Computed values

Rb<sub>5</sub>Au<sub>3</sub>O<sub>2</sub> (100) (Pbam, no. 55), 7.3 Å thick film by HISS -> ionization potential 3.85 eV
Sb2S3 (P21/m), sheet, 3 layers by r2SCAN+rVV10 -> ionization potential 5.24 eV
ordered In<sub>0.25</sub>Ga<sub>0.75</sub>Se, point defect V<sub>In</sub><sup>×</sup> in a sheet, periodic cell with 32 atoms by r2SCAN meta-GGA (remark: doubtful) -> ionization potential 6.00 eV
zirconium diselenide (P-6m2, no. 187), two-dimensional structure, 1L by HSE06+D3 -> ionization potential 6.95 eV [experimental value: ZrSe2 (P-3m1): ionisation energy 6.12 eV (single crystal, (001) face, photoemission)]
Sr2Cu2ZnO2Se2 (I4/mmm), (100) surface, 4.0 Å film by DFT (PBEsol) -> ionization potential 3.05 eV
Sn2SSe3 (P-1), sheet, 1 layer by SCAN+rVV10 -> ionization potential 6.43 eV
BeZnS<sub>2</sub>, (11-20) surface slab, slab thickness ca. 7 Å, Miller indices {110} in the underlying cubic lattice, Se substitution at the outermost S positions by TASK -> ionization potential 6.53 eV
In3Ga2P4Sb (R3m), (11-20) surface, 8.2 Å film by DFT-LDA -> ionization potential 5.25 eV
HgZn3S3Se (R3m), (11-20) surface, 9.8 Å film by rev-vdW-DF2 -> ionization potential 5.90 eV
GaSF (P3m1), sheet, 2 layers by rVV10 (remark: doubtful) -> ionization potential 4.08 eV
TeO3 (C2/m), sheet, 2 layers by HSE06+D3 -> ionization potential 10.51 eV
MgCd4Se5 (Cm), (010) surface, 4.3 Å film by HSE06 hybrid DFT -> ionization potential 6.44 eV
Mg<sub>2</sub>Cd<sub>2</sub>S<sub>3</sub>Te (11-20) (P3m1, no. 156), 4.2 Å thick film by vdW-DF2 -> ionization potential 6.27 eV
TlCrOsO<sub>6</sub> (11-20) (P312, no. 149), 5.1 Å thick film by EV93 -> ionization potential 5.71 eV
Mg<sub>2</sub>Zn<sub>3</sub>S<sub>4</sub>Te (11-20) (R3m, no. 160), 5.9 Å thick film by HSE06 hybrid DFT -> ionization potential 6.25 eV
W2MoS4Te2, neutral Te-on-S antisite (site 4 of 4) in a sheet, 27-atom cell by DFT (PBEsol) (remark: doubtful) -> ionization potential 4.85 eV